In2ScYN4 (P2/m, #10) / DFT (LDA) / electron effective mass: 0.42 electron masses
SiGe7 (Cm), at 4 GPa / DFT-r2SCAN / volume: 21.4 Å³ per atom
perovskite SnBaO3, started as P4mm / DFT-PBEsol / shear modulus (Hill average): 96.65 GPa / Young's modulus (Hill average): 238.5 GPa / elastic constant C11: 283.2 GPa / elastic constant C12: 82.63 GPa / elastic constant C44: 94.31 GPa; vs experiment: shear modulus = 99.9 GPa (cubic, ceramic, 298 K, about 95% dense), Young's modulus = 244 GPa (powder, ultrasonic pulse-echo)
NbZrHf2N4 (P2/m, #10) / DFT-r2SCAN (remark: doubtful: it includes the strain energy of another functional's geometry) / formation energy: -1.78 eV per atom
TaLi2SbO6 (R3, #146) / DFT-PBEsol / lowest optical phonon at the zone centre (negative if imaginary): 168.7 cm⁻¹ / mean electronic relative permittivity: 4.634 / long-wavelength refractive index (mean over directions): 2.153 / birefringence (extraordinary less ordinary index): 0.051
4H-SnS2 (P63mc), +0.8% biaxial strain in the (0001) plane / PBE+D3 / volume: 23.5 Å³ per atom
Ge4Si (R-3m, #166) / GFN1-xTB (tight binding) / shear modulus (Hill average): 36.26 GPa / Young's modulus (Hill average): 93.10 GPa / elastic constant C11: 124.9 GPa / elastic constant C12: 48.39 GPa / elastic constant C13: 42.43 GPa / elastic constant C33: 129.0 GPa
ZnPtCd2 (P4/mmm, #123), -3.6% biaxial strain in the (001) plane / DFT-PBEsol / strain normal to the (001) plane: 4.733 %